DFT results

Au4Pd3TiSc (space group Cm) by LDA → calculated electronic band gap 0.0 eV
ordered Hf0.75Zr0.25Fe(110) surface (space group P4/mmm), 4.4 Å slab by GGA-PBEsol → calculated electronic band gap 0.0 eV
rhombohedral NiLaO3(11-20) surface, 10.8 Å slab by AM05 → calculated electronic band gap 0.0 eV; vs expt.: bulk NiLaO3 (R-3c): band gap 0 eV (a metal, no gap)
RbNaSe (space group P4/nmm), (100) surface, 12.0 Å film by HSEsol → calculated electronic band gap 2.4 eV
In2Ga4P3As3 (space group P1) by r²SCAN → calculated electronic band gap 0.6 eV
GaPt8(100) surface (space group I4/mmm), 8.3 Å slab by HSE06 → calculated electronic band gap 0.0 eV
CoMn2O6 (space group P-31m) by r2SCAN-L (remark: doubtful: the gap is so narrow that the bands may be crossed or inverted) → calculated electronic band gap 0.1 eV
Au2In3Sb5 (space group C2/m) by GGA-PBEsol → calculated electronic band gap 0.0 eV